Computed values

formula; space group; system; method; remark; result; experiment
gas-phase dissociative electron attachment e⁻ + iPrOH → iPr⁻ + OH; -; parent molecule: isopropanol; PBE0-D3(BJ)//ωB97X-D3(BJ); not checked against measurements; thermodynamic threshold (T = 0 K) 4.25 eV; -
amorphous indium zinc oxide with an atomic In:Zn ratio of 1:1; -; "O atom (neighbours Zn at 1.97 Å (which has 4 O), Zn at 2.04 Å (4 O), Zn at 2.07 Å (4 O), In at 2.12 Å (4 O); 3.04 Å from the defect) at an O vacancy (charge +1; the missing O was bonded to 4 In; nearest metals In at 2.1 Å, In at 2.3 Å, In at 2.4 Å, In at 2.4 Å and Zn at 3.3 Å)"; LAK on r2SCAN geometries; "a learned potential made the glass; it may ionize in a larger cell; this form is never the stable one in HSE06"; "site-projected s spin magnetisation (PAW sphere) 0.006 electrons; p-orbital spin population in the atom's PAW sphere 0.051 electrons"; -
reaction Ru(C6H6)(chd)(g) + 5/2 (CH3)3CNH2(g) → Ru(s) + 39/4 C2H4(g) + 5/2 HCN(g); -; chd: 1,3-cyclohexadiene; optB88-vdW//rev-vdW-DF2; this method missed its lab check, putting depositions too far uphill; "reaction energy (electronic) 10.09 eV; thermodynamic driving force as ΔG of reaction at 200 °C, each gas at 1 bar 2.10 eV; thermodynamic driving force as ΔG of reaction at 300 °C, each gas at 1 bar 0.63 eV; thermodynamic driving force as ΔG of reaction at 400 °C, each gas at 1 bar -0.83 eV"; -
native oxide of molybdenum, modeled as amorphous MoO₃ with 4.1 OH per nm²; -; "tetrakis(dimethylamido)hafnium adsorbed on a full inhibitor layer of aniline (bound by aniline + OH* → C6H6N* + H2O; 2.7 per nm²), less one molecule per cell,, lateral cell area: 1.46 nm²"; HSE06-D3(BJ)//r2SCAN+rVV10; "not checked against measurements; one patch of a glass that a learned potential made"; non-dissociative adsorption energy (negative if bound) -1.92 eV; -
Nb5N6; P63/mcm; -; rev-vdW-DF2; -; atomic volume 11.1 Å3/atom; volume 11.02 Å³/atom (diffraction)
RhF₆ (g) + 3 Al(CH₃)₃ (g) = Rh (s) + 3 Al(CH₃)F₂ (g) + 6 CH₃ (g); -; -; ωB97M(2) with measured sublimation enthalpies; the same calculation in ωB97M-V missed its lab check; ΔH(298 K) of reaction -7.50 eV; -
Pd(C₅H₇O₂)(H₂O)₂⁺ (aq); -; "square planar, singlet, ligand bound by 2 carbonyl O; ligand, in any protonation state: acetylacetonate"; B3LYP-D4/C-PCM with no outer waters; a structure keeps a stray imaginary mode; "r(O–H) for the most positive H 0.974 Å; zero-point energy correction 428.5 kJ mol⁻¹; Pd coordination number 4"; -
loss of F⁻ from WOF on gas-phase electron attachment to leave neutral WO; -; -; B2GP-PLYP-D3(BJ)//ωB97X-D3(BJ); "not checked against measurements; a ground state's spin is unsure"; thermodynamic threshold (T = 0 K) 2.44 eV; -
cyclo[CCCCHCH(O)CH]_ads → cyclo[CCCCCH(O)CH]_ads + H_ads at the molybdenum (110) surface; -; -; rev-vdW-DF2; not checked against measurements; ΔEr (each adsorbed species calculated separately) -0.18 eV; -
Al(111) under 1.5% of biaxial tension; -; -; r2SCAN+rVV10; -; work function Φ 4.07 eV; -
Si(100)-(2×1), with one F on each dimer atom; -; reacted InMe3 (split into C2H6FIn (with F from the slab, with no bond to the surface) and CH3 (on Si)), coverage 0.85 per nm²; r2SCAN on r2SCAN+rVV10 geometries; other products may be lower; adsorbate-induced VL shift vs. the surface before adsorption -1.25 eV; -
clean Cu(111) surface; -; "reaction Ru(dmbd)(CO)3 → Ru(dmbd)(CO)2* + CO* (Ru(dmbd)(CO)3 = tricarbonyl(2,3-dimethylbutadiene)ruthenium) at a full inhibitor layer of acetic acid (bound by AcOH → C2H3O2* + ½ H2; 6.7 per nm²), less one molecule per cell,, lateral cell area: 1.48 nm²"; rev-vdW-DF2//r2SCAN+rVV10; "not checked against measurements; a higher saddle may lie on the way; a surface atom is drawn up, over an unknown barrier; an unconfirmed saddle"; "ETS − E(separated reactants) 1.89 eV; activation energy from the adsorbed state 2.38 eV"; -
Co(CO)3(NO) adsorbed on bare α-Al2O3(0001); -; coverage 0.73 per nm², intact; r2SCAN+rVV10; a bond of the surface opens; "deformation energy of the substrate 3.29 eV; ΔE_def of the adsorbate 2.36 eV; interaction term of the adsorption energy, with adsorbate and surface in their deformed geometries -6.92 eV; dispersion component of the adsorption energy from the nonlocal correlation functional -0.42 eV"; -
3R-indium(II) selenide; -; Clᵢ center; HSE06 hybrid DFT; "a lower state may be missing; a charge may not be stable; a further charge may be stable; this method missed its lab check"; "maximum stable charge state 1 e; lower end of the stable charge-state range -1 e"; -
Ru(0001) (clean) vs. a-SiO₂ (4.1 OH nm⁻²); -; "initial uptake of tris(dimethylamino)silane after the inhibitor aniline (100 Pa; a full layer wherever it stays), under 10 Pa of precursor"; transition-state theory on rev-vdW-DF2//r2SCAN+rVV10 (no better than guessing on published processes); "this method missed its lab check on sticking probabilities; first steps on ideal surfaces, not a film's selectivity; one patch of a glass that a learned potential made; the slab has a lower form; this approach missed its lab check on selectivity; uptake on Ru(0001) is rough"; "log10 of the uptake rate ratio of Ru(0001) to SiO₂ at 150 °C -0.4; log10 of the uptake rate ratio of Ru(0001) to SiO₂ at 250 °C -0.5; log10 of the uptake rate ratio of Ru(0001) to SiO₂ at 350 °C -0.5"; -
Ta(NH3)F2 adsorbed on N-terminated ε-TaN(10-11); -; -; r2SCAN+rVV10//rev-vdW-DF2; the same calculation in rev-vdW-DF2 missed its lab check; ΔEf [Ta(s), HF(g), NH₃(g), H₂(g) reference] -5.37 eV; -
the reaction AlH(CH3)2F* + TiF3* → Ti(CH3)F3* + AlH(CH3)F* on Al-terminated Al3Ti(110); -; -; rev-vdW-DF2; this method missed its lab check; activation barrier with respect to the separately adsorbed reactants 0.31 eV; -
reaction CH₂C* + O* → CHC* + OH* on the Ir(111) surface; -; -; harmonic transition-state theory on r2SCAN+rVV10//rev-vdW-DF2; the same calculation in rev-vdW-DF2 missed its lab check on barriers; "log10 k_fwd (s⁻¹ per site, unit coverages) at 200 °C -3.4; log10 k_fwd (s⁻¹ per site, unit coverages) at 300 °C -0.5; log10 k_fwd (s⁻¹ per site, unit coverages) at 400 °C 1.6; log10 of the backward rate constant in site⁻¹ s⁻¹ at 300 °C and unit coverages 6.3"; -
interstitial hydrogen near the interface between amorphous Al₂O₃ and the underlying amorphous InGa₃Zn₂O₈; -; 5.5 Å from interface 2 in a-InGa₃Zn₂O₈, bonded to 1 O for q = +1 and to 2 Ga for q = -1; TASK; "one site in one model; shallow levels aren't counted"; thermodynamically stable charge state for all Fermi levels in the gap of amorphous InGa₃Zn₂O₈ 1 e; -
gas-phase dissociation EtCHO → CH2CHO + CH3; -; parent molecule: propanal; r2SCAN-D4//ωB97X-D3(BJ); not checked against measurements; BDE at 0 K 3.15 eV; -
gas-phase ion-pair formation e⁻ + Sb(vinyl)Cl2 → SbCl2⁻ + C2H3⁺ + e⁻; -; -; CCSD(T)//ωB97X-D3(BJ); "not checked against measurements; a ground state's spin is unsure"; thermodynamic threshold (T = 0 K) 9.57 eV; -
a-InGaZnO₄ at a low density of 5.53 g/cm³; -; In atom (bonded to 6 O at 2.10 to 2.30 Å), melt-quench model no. 4, without defects; r2SCAN with semicore states; "such values missed their lab check, which had only other elements; a learned potential made the glass"; C_Q(¹¹⁵In) 216 MHz; -
the gas-phase ion-pair formation e⁻ + InMe2(OH2) → InMe2⁻ + H2O⁺ + e⁻; -; -; PBE0-D3(BJ)//ωB97X-D3(BJ); not checked against measurements; thermodynamic threshold (T = 0 K) 11.52 eV; -
elementary step SiICH₃* + * → CH₃* + SiI* on tetragonal WSi₂(112) with Si termination; -; -; RPBE//rev-vdW-DF2; "the surface itself rearranges; a much lower path may exist"; energy barrier for the surface reaction from the adsorbed initial state 1.32 eV; -
an O vacancy with added N near the interface of amorphous HfO2 on amorphous InGa3Zn2O8; -; 2.5 Å into the amorphous InGa3Zn2O8 from interface 1; HISS; "one site in one model; the glass itself may hold the carrier; includes a wider rearrangement of the stack; its depth differs with its charge; the same calculation in HSE06 missed its lab check"; Et − Ev (+4/+1), a-InGa₃Zn₂O₈ 2.85 eV; -
amorphous Si3N4 with 4.3 NH2 and 4.3 NH per nm²; -; tetrakis(dimethylamido)hafnium adsorbed, 1.16 nm² cell, gas at 10 Pa; transition-state theory on optB88-vdW//r2SCAN+rVV10; "not checked against measurements; one patch of a glass that a learned potential made; the adsorbed molecule has a nearly broken bond; the slab has a lower form"; log10 of the equilibrium site occupancy (fraction of sites) by the intact molecule at 250 °C, neglecting reactions -8.5; -
cubic ceric oxide; -; Ti_Ce center; HSE06 hybrid DFT; this method missed its lab check on levels; PL band width W(300 K) for electron capture by the +3 state 0.76 eV; -
I⁻ + CF₂ICF₂⁺ ion-pair channel of gas-phase CF₂ICF₂I under electron impact; -; parent molecule: tetrafluoro-1,2-diiodoethane; B2GP-PLYP-D3(BJ)//ωB97X-D3(BJ); not checked against measurements; thermodynamic threshold (T = 0 K) 7.70 eV; -
elementary step AlH₂Cl* → AlH₂* + Cl* on the Al-terminated (110) surface of γ-TiAl; -; -; rev-vdW-DF2; -; "TS Al···Cl distance (bond cleavage) 3.08 Å; magnitude of the imaginary frequency at the transition state in the rigid-slab approximation 73 cm^-1; net adsorbate charge at the transition state from Bader analysis -1.39 e; zero-point energy correction to the forward activation energy -0.05 eV"; -
HfCl(NH₃)⁻ + Cl dissociation channel of electron attachment to an isolated HfCl₂(NH₃) molecule; -; -; CCSD(T)//ωB97X-D3(BJ); "not checked against measurements; a ground state's spin is unsure"; thermodynamic threshold (T = 0 K) 4.61 eV; -
gas-phase reaction Ti(vinyl)Cl3 → TiCl3 + vinyl; -; -; ωB97M(2)//PBE0-D3(BJ); not checked against measurements; DH_298 (bond dissociation enthalpy) 254.5 kJ mol⁻¹; -
isolated neutral Y–Cs diatomic system; -; lowest state found, referenced to the free atoms; scalar-relativistic ωB97M-V; not checked against measurements; "interatomic potential energy U(r) at r = 0.8 Å 633.5 eV; interatomic potential energy U(r) at r = 0.9 Å 410.8 eV; interatomic potential energy U(r) at r = 1 Å 278.5 eV; interatomic potential energy U(r) at r = 1.1 Å 193.2 eV; interatomic potential energy U(r) at r = 1.2 Å 135.6 eV; interatomic potential energy U(r) at r = 1.3 Å 96.59 eV"; -